compound	space group	method	result	measured
NaBO₂	R3̄c	revTPSS	lattice parameter along the a axis 11.940 angstrom; unit-cell edge length c 6.481 angstrom	a = 11.925, c = 6.439 Å (X-ray diffraction)
rock-salt SrO	Fm3̄m	GGA-PBE	lattice parameter along the a axis 5.195 angstrom	a = 5.14 Å (rock salt, 298 K)
Cr₅Ge₃	I4/mcm	vdW-DF2	lattice parameter along the a axis 9.637 angstrom; unit-cell edge length c 4.929 angstrom	a = 9.41, c = 4.783 Å (D8_m (W5Si3 type))
rock-salt HfN	Fm-3m	optB86b-vdW	lattice parameter along the a axis 4.525 angstrom	a = 4.51 Å (cubic, combustion-synthesized powder)
GdFeO3	Pnma	r2SCAN+D3	lattice parameter along the a axis 5.602 angstrom; length of lattice vector b 7.634 angstrom; unit-cell edge length c 5.317 angstrom	a = 5.578 Å (powder XRD, on the paper's own axes)
CeAl2	Fd-3m	LAK	lattice parameter along the a axis 8.074 angstrom	a = 8.06 Å (C15 (Cu2Mg type), diffraction)
CsGeB₃O₇	Pna2₁	vdW-DF-cx	lattice parameter along the a axis 9.584 angstrom; length of lattice vector b 9.730 angstrom; unit-cell edge length c 7.027 angstrom	a = 9.542, b = 9.823, c = 7.009 Å (293 K, diffraction, on the paper's own axes)
B2 RhGa	-	rev-vdW-DF2	lattice parameter along the a axis 3.021 angstrom	a = 3.01 Å (CsCl type)
ErPdSb	F4̄3m	r2SCAN0	lattice parameter along the a axis 6.491 angstrom	a = 6.472 Å (single crystal, single-crystal X-ray diffraction)
aragonite CaCO₃	Pnma	r2SCAN0	lattice parameter along the a axis 5.681 angstrom; length of lattice vector b 4.932 angstrom; unit-cell edge length c 7.920 angstrom	a = 5.739, b = 4.962, c = 7.971 Å (diffraction, on the paper's own axes)
LiCa₃OsO₆	R3̄c	B3LYP	lattice parameter along the a axis 9.373 angstrom; unit-cell edge length c 10.816 angstrom	a = 9.274, c = 10.78 Å (290 K, diffraction)
gamma′-Fe₄N	Pm3̄m	r²SCAN	lattice parameter along the a axis 3.791 angstrom	a = 3.801 Å (γ', N-rich limit of homogeneity range)
kotoite-type Mg₃(BO₃)₂	-	r2SCAN+rVV10	lattice parameter along the a axis 4.491 angstrom; length of lattice vector b 5.371 angstrom; unit-cell edge length c 8.386 angstrom	a = 4.497, b = 5.398, c = 8.416 Å (diffraction, on the paper's own axes)
Cs₂AgSbCl₆ double perovskite	-	revPBE+D3	lattice parameter along the a axis 10.762 angstrom	a = 10.701 Å (powder X-ray diffraction)
beta-GaS	P63/mmc	HSEsol	lattice parameter along the a axis 3.561 angstrom; unit-cell edge length c 16.101 angstrom	a = 3.586 Å (GaS type)
chalcopyrite AgAlS2	I-42d	GGA-PBEsol	lattice parameter along the a axis 5.629 angstrom; unit-cell edge length c 10.454 angstrom	a = 5.707, c = 10.28 Å (chalcopyrite, 298 K)
Ru₃Sn₇	Im3̄m	MS2	lattice parameter along the a axis 9.410 angstrom	a = 9.353 Å (293 K, diffraction)
η-Ti₄Ni₂O	-	revPBE	lattice parameter along the a axis 11.400 angstrom	a = 11.3 Å (E9_3)
rock-salt SnTe	-	MS2	lattice parameter along the a axis 6.344 angstrom	a = 6.303 Å (rock salt, 300 K)
Er	P63/mmc	r2SCAN+rVV10	lattice parameter along the a axis 3.531 angstrom; unit-cell edge length c 5.650 angstrom	a = 3.532, c = 5.589 Å (hcp, X-ray diffraction)
calcite-type VBO₃	R3̄c	GGA-PBEsol	lattice parameter along the a axis 4.596 angstrom; unit-cell edge length c 14.384 angstrom	a = 4.573, c = 14.32 Å (diffraction)
Ag₂Nb(S₂)(P₂S₆)	Pnma	r2SCAN0	lattice parameter along the a axis 12.427 angstrom; length of lattice vector b 26.542 angstrom; unit-cell edge length c 6.792 angstrom	a = 12.219, b = 26.372, c = 6.752 Å (diffraction, on the paper's own axes)
monoclinic CuF2	P21/c	BLYP	lattice parameter along the a axis 3.521 angstrom; length of lattice vector b 4.665 angstrom; unit-cell edge length c 5.391 angstrom; angle between the a and c axes 118.89 deg	a = 3.302, b = 4.56, c = 5.352 Å (295 K, powder X-ray diffraction, on the paper's own axes)
ZrCl₄	P2/c	r2SCAN0	lattice parameter along the a axis 6.520 angstrom; length of lattice vector b 7.613 angstrom; unit-cell edge length c 6.274 angstrom; angle between the a and c axes 108.29 deg	a = 6.361, b = 7.407, c = 6.256 Å (X-ray diffraction, on the paper's own axes)